Formula & Space group & Case & Theory & Remark & Result & experiment \\
\hline
NaSSbTe & Pmm2 & under an applied pressure of 2 GPa & RPBE & doubtful & electronic density of states near the Fermi level (within about 0.4 eV) 0.212 states/eV per atom & - \\
HfS$_4$Sn & P$\bar{3}$m1 & under an applied pressure of 2 GPa & PBE+D3(BJ) & - & hole effective mass m$_h$* harmonically averaged over directions 0.577 m_e & - \\
GeSe$_6$SiSn & P2 & ε$_{biax}$ = +1.6% in the (100) plane & MACE-MPA-0 (machine-learned potential) & - & atomic volume 39 A^3/atom & - \\
Fe$_2$Mn$_2$Ni & I4mm & - & PBEsol & not the ground state & electronic density of states near the Fermi level (within about 0.2 eV) 1.526 states/eV per atom; spin polarization near the Fermi level -19.18 %; max. atomic spin moment m$_s$ 2.476 Bohr magnetons & - \\
CrCu$_4$Mn$_3$O$_8$ & R$\bar{3}$m & - & PBE+U & - & max. atomic spin moment m$_s$ 4.180 Bohr magnetons & - \\
ordered Si$_{0.5}$Ge$_{0.5}$ & P3m1 & +0.75% shear, axes [1$\bar{1}$00] and [0001] & Tersoff (force field) & - & energy relative to the unstrained structure 0.192 meV/atom; shear component of the stress tensor 0.386 GPa & - \\
Ag$_2$F$_{18}$LiNi$_6$ & P321 & - & r²SCAN & - & net magnetization 0.1 μ_B/atom & - \\
Al$_2$NbRu$_4$Ti & P4/mmm & ε$_{biax}$ = +1% in the (001) plane & WC & - & electronic density of states near the Fermi level (within about 0.2 eV) 0.641 states/eV per atom & - \\
Ba$_2$CaO$_9$Sn$_3$ & Cmmm & - & PBEsol & doubtful & hole effective mass m$_h$* harmonically averaged over directions 0.977 m_e & - \\
CoNi$_2$Si$_6$ & P$\bar{3}$m1 & - & PBE & doubtful: it includes the strain energy of another functional's geometry & formation energy from the elements -0.4 eV/atom & - \\
B$_3$GaIn$_4$N$_8$ & P3m1 & - & r²SCAN & - & hole effective mass m$_h$* harmonically averaged over directions 0.333 m_e & - \\
GeHfO$_2$S & P4/mmm & - & r²SCAN & doubtful & hole effective mass m$_h$* harmonically averaged over directions 1.796 m_e & - \\
ordered HgS$_{0.5}$Se$_{0.5}$ & P3m1 & ε_[0001] = +2%, uniaxial & PBEsol & - & energy relative to the unstrained structure 2.091 meV/atom; tension-positive uniaxial stress 1.286 GPa & - \\
Cu$_2$GaInO$_4$ & C2/m & - & AM05 & - & theoretical band gap 0.6 eV & - \\
CdMgO$_8$W$_2$ & P2 & ε_[001] = +1.2%, uniaxial & PBEsol & doubtful & hole effective mass m$_h$* harmonically averaged over directions 1.654 m_e & - \\
antiperovskite CGaMn$_3$ & - & keeping the Mn$_3$AlC lattice & LDA & - & net magnetization 0.8 μ_B/atom & unstrained CGaMn3 (cubic perovskite, Pm-3m): saturation moment per atom 0.852 μB (ferromagnetic cubic phase) \\
NbS$_2$Se$_2$W & P3m1 & ε$_{biax}$ = -0.8% in the (0001) plane & GFN1-xTB (tight binding) & - & atomic volume 17 A^3/atom & - \\
ordered CoGe$_{0.25}$Si$_{0.75}$ & R3 & under an applied pressure of 4 GPa & GFN1-xTB (tight binding) & - & atomic volume 11 A^3/atom & - \\
Ta2O5 & Cmmm & -0.75% uniaxial strain along [010] & PBEsol & - & atomic volume 14 A^3/atom & unstrained Ta2O5 (Pmmm): volume 12.73 Å³/atom (diffraction) \\
SSeW & P$\bar{3}$m1 & +1.5% shear, axes [1$\bar{1}$00] and [11$\bar{2}$0] & GFN1-xTB (tight binding) & - & energy relative to the unstrained structure 1.034 meV/atom; shear component of the stress tensor 1.225 GPa & - \\
Ge$_4$PbSn$_5$ & R3m & - & SevenNet-l3i5 (machine-learned potential) & - & K$_0$ 43 GPa & - \\
Fe$_2$I$_2$O$_5$Sr$_3$ & I4/mmm & - & PBE & - & net magnetization 0.7 μ_B/atom & - \\
In2GaAlAs4 & P-4m2 & - & PET-OMat-S+D3(BJ) (machine-learned potential) & - & formation energy from the elements -0.2 eV/atom & - \\
HfZr3Se8 & P-43m & - & MACE-MPA-0 (machine-learned potential) & - & atomic volume 24 A^3/atom & - \\
Hf$_2$Pb$_3$S$_7$ & I4/mmm & - & PBEsol & - & hole effective mass m$_h$* harmonically averaged over directions 0.861 m_e & - \\
Si$_5$Sn & P3m1 & - & GFN1-xTB (tight binding) & - & atomic volume 23 A^3/atom & - \\
CaO$_6$PbTi$_2$ & I$\bar{4}$2m & - & SCAN & doubtful & conduction-band effective mass 0.89 m_e & - \\
Ba$_2$O$_6$SnTi & P4/mmm & (001) biaxial strain, ε$_∥$ = +2.4%, ε$_⊥$ = 0 & PET-MAD-S 1.6 (machine-learned potential) & - & energy relative to the unstrained structure 17.50 meV/atom; mean in-plane stress (negative in compression) 8.168 GPa & - \\
rutile-type ZrO2 & P42/mnm & - & HSE06@PBE & - & theoretical E$_g$^dir 5.529 eV & ZrO2 (monoclinic, P21/c): smallest direct gap 5.3 eV (electron energy loss spectroscopy) \\
AlAsO$_3$ & R3m & under an applied pressure of 3 GPa & HSE06@PBE & - & theoretical E$_g$^dir 5.708 eV & - \\
Fe7PtPd6 & P4/mmm & +1.5% biaxial strain in the (001) plane & PBEsol & - & length of lattice vector a 2.712 angstrom; length of lattice vector c 25.53 angstrom; density 10.83 g cm⁻³; average distance from each atom to its closest neighbor 2.645 angstrom; shortest Pt–neighbor distance in the first coordination shell 2.651 angstrom; maximum first-shell bond length around platinum 2.712 angstrom & - \\
LiMnO2 & Fddd & - & r²SCAN & - & max. atomic spin moment m$_s$ 3.670 Bohr magnetons & LiMnO2 (Pmmn): ordered moment 3.69 μB (for Mn, 11 K, neutron powder diffraction) \\